{"formula": "HfSnSe4", "sg": "P2/m", "case": "sheet, 2 layers", "xc": "r2SCAN+D3(BJ)", "calculated bandgap [eV]": 0.00}
{"formula": "rhombohedral InAlO₃ (indium aluminum oxide)", "sg": "R3c", "case": "neutral oxygen-site vacancy, 40-atom cell", "xc": "r²SCAN", "mean outward displacement of first-shell atoms from the defect site [Å]": -0.027, "largest displacement of a host atom [Å]": 0.408}
{"formula": "orthorhombic ordered Si₀.₅Ge₀.₅", "sg": "Iba2", "xc": "GGA-PBEsol", "average DOS within approximately ±0.4 eV of the Fermi level [states/eV per atom]": 0.195}
{"formula": "rhombohedral Hf₂Zr₂N₃ (hafnium zirconium nitride)", "sg": "R3m", "xc": "GGA-PBE", "V/N [A^3/atom]": 13.7}
{"formula": "monoclinic Ti₄IrNi₃Si₄ (titanium iridium nickel silicide)", "sg": "Pm", "xc": "GGA-PBEsol", "average DOS within approximately ±0.4 eV of the Fermi level [states/eV per atom]": 0.614}
{"formula": "LaMnAs (lanthanum manganese arsenide)", "case": "(100) surface slab, about 8 Å thick (on the ordered crystal's own axes)", "xc": "r²SCAN", "magnetization M [μB per atom]": 0.77}
{"formula": "4H-SiC", "sg": "P63mc", "case": "(10-10) surface, 8.0 Å film, hydrogen-capped", "xc": "r²SCAN", "CBM depth below vacuum [eV]": 2.08}
{"formula": "rhombohedral ordered CdS₀.₂Se₀.₄Te₀.₄", "sg": "R3m", "xc": "Stillinger-Weber (force field)", "G_Hill [GPa]": 25.89, "Young's modulus E in the Hill approximation [GPa]": 65.99, "elastic stiffness coefficient c11 [GPa]": 83.27, "elastic stiffness coefficient c12 [GPa]": 31.01, "elastic stiffness coefficient c13 [GPa]": 29.51, "elastic stiffness coefficient c33 [GPa]": 92.31}
{"formula": "hexagonal Cr2 Sb1 Te1 (112̄0)", "sg": "P6̄m2", "case": "4.0 Å film", "xc": "LDA", "remark": "doubtful: it includes the strain energy of another functional's geometry", "surface energy [J/m²]": 0.82}
{"formula": "rhombohedral ordered AlP₀.₆As₀.₄ (112̄0)", "sg": "R3m", "case": "5.9 Å film", "xc": "GGA-PBE", "average nearest-neighbour interatomic distance [Å]": 2.386, "film thickness (nucleus to nucleus) [Å]": 4.546, "smallest interatomic separation [Å]": 2.333}
{"formula": "β-trigermanium tetranitride (0001)", "sg": "P6₃/m", "case": "4.6 Å film", "xc": "GGA-PBE", "IP [eV]": 6.08}
{"formula": "trigonal Al₅GaN₆ (aluminum gallium nitride)", "sg": "P31m", "case": "(101̄0)-oriented surface, 14.1 Å film", "xc": "HSE", "calculated E_g^dir [eV]": 4.230}
{"formula": "monoclinic InGa₂Al₃N₆ (indium gallium aluminum nitride)", "sg": "Pm", "case": "neutral aluminum-site vacancy (site 2 of 3), 24-atom cell, from the pure elements", "xc": "MACE-MPA-0+D3(BJ) (machine-learned potential)", "energy of formation [eV]": 9.26}
{"formula": "2H-molybdenum(IV) selenide", "xc": "HSE06@PBE", "calculated maximum gap around the Fermi energy [eV]": 1.190, "calculated ε(lowest unoccupied) − ε(highest occupied) [eV]": 1.190, "observed": "band gap 1.1 eV (n-type)"}
{"formula": "orthorhombic titanium monosilicide", "sg": "Cmmm", "case": "neutral silicon-site vacancy, 32-atom cell", "xc": "GGA-PBE", "mean outward displacement of first-shell atoms from the defect site [Å]": -0.019, "largest displacement of a host atom [Å]": 0.063}
{"formula": "rhombohedral ordered SnS₁.₇₅Se₀.₂₅", "sg": "R3m", "xc": "PBE+D3", "calculated maximum gap around the Fermi energy [eV]": 0.973, "calculated ε(lowest unoccupied) − ε(highest occupied) [eV]": 0.973}
{"formula": "orthorhombic yttrium orthochromite (001)", "case": "7.8 Å film", "xc": "GGA-PBEsol", "remark": "not the ground state", "largest single-site spin moment (m_max) [μB]": 2.234}
{"formula": "monoclinic Bi2 In1 S6 Sb1", "sg": "Cm", "xc": "PET-OMat-S+D3(BJ) (machine-learned potential)", "V/N [A^3/atom]": 23.7}
{"formula": "trigonal B1 In1 N1 Sb1", "sg": "P3m1", "case": "under -1.2% of biaxial strain in the (0001) plane (on the ordered crystal's own axes)", "xc": "r2SCAN+D3(BJ)", "average DOS within approximately ±0.4 eV of the Fermi level [states/eV per atom]": 0.118}
{"formula": "ordered Hf₀.₅Zr₀.₅SnTe₄", "case": "two-dimensional crystal", "xc": "LDA", "average DOS within approximately ±0.4 eV of the Fermi level [states/eV per atom]": 0.415, "E_mix (reference: ZrSnTe₄ and HfSnTe₄ sheets of the same type) [meV per atom]": -0.003}
{"formula": "triclinic Ge2 O1 S5 Sn1", "sg": "P1", "xc": "GGA-PBE", "E_f [eV/atom]": -0.40}
{"formula": "hexagonal ordered In₀.₅Ga₀.₅S₀.₅Se₀.₅", "sg": "P6̄m2", "case": "neutral selenium antisite on the sulfur site, 32-atom cell, from the pure elements", "xc": "LDA", "remark": "doubtful: it includes the strain energy of another functional's geometry", "energy of formation [eV]": 0.16}
{"formula": "orthorhombic ordered Hf₀.₅Ti₀.₅Si", "sg": "Pmn2₁", "xc": "PW91", "remark": "doubtful: it includes the strain energy of another functional's geometry", "E_f [eV/atom]": -0.76}
{"formula": "orthorhombic Co-Fe compound CoFe", "sg": "Imma", "xc": "PET-OMat-S (machine-learned potential)", "V/N [A^3/atom]": 11.4, "observed": "CoFe (Pm-3m): volume 11.66 Å³/atom (diffraction)"}